* Sn2OF2 (C2/m), -0.5% biaxial strain in the (001) plane: rev-vdW-DF2 volume 18.6 A^3/atom [measured: unstrained Sn2OF2 (C2/m): volume 18.87 Å³/atom (diffraction)]
* HfPtS4 (P2/m, no. 10), -1.5% uniaxial strain parallel to [100]: PBE+D3(BJ) volume 19.5 A^3/atom
* In2GaPAs2 (Imm2, no. 44): PBEsol volume 25.3 A^3/atom
* L12 ScPd3: RPBE volume 16.5 A^3/atom [measured: volume 15.50 Å³/atom (diffraction)]
* BaPbZr2O6 (Amm2), -1.2% biaxial strain in the (001) plane: PET-OMat-S (machine-learned potential) volume 15.0 A^3/atom
* Fe2ReOsO8 (P2_1/m, no. 11): PBE+U volume 11.0 A^3/atom
* K5NaS3 (P-62m, no. 189): LDA volume 29.8 A^3/atom
* ZrTa2C3 (P-3m1, no. 164), +1.6% uniaxial strain parallel to [0001]: r²SCAN volume 11.8 A^3/atom
* K2RuCl3Br3 (R3m, no. 160), (0001)-plane biaxial strain: +3%: PBE volume 31.1 A^3/atom
* SnGeSe4 (I-4, no. 82): r²SCAN volume 30.3 A^3/atom
* InCu3O2 (R-3m, no. 166): WC volume 15.4 A^3/atom
* Ni3MoF12 (I4/mmm, no. 139): PBE+U volume 15.2 A^3/atom
* high quartz (SiO2), (10-10)-plane biaxial strain: -2%: non-SCC DFTB (tight binding) volume 12.8 A^3/atom [measured: unstrained SiO2 (P6222): volume 13.23 Å³/atom (diffraction)]
* MoCoNiSi6 (I4mm, no. 107): MACE-MPA-0 (machine-learned potential) volume 13.8 A^3/atom
* Sr2HfTiO6 (Fm-3m, no. 225), (111)-plane biaxial strain: +2.4%: MACE-MPA-0 (machine-learned potential) volume 13.6 A^3/atom
* CdIn2Ge2 (I4_1/amd, no. 141): PBE volume 25.6 A^3/atom